DFT results

molybdenum diselenide (MoSe2) in No. 194 by HSE06+D3 (remark: without LO-TO splitting) => highest-frequency Γ mode without LO–TO splitting 379 cm-1 [observed: MoSe2 (bilayer, P63/mmc): highest zone-centre phonon 354 cm⁻¹ (few layers, 2 layers, 4 K, near-resonant Raman)]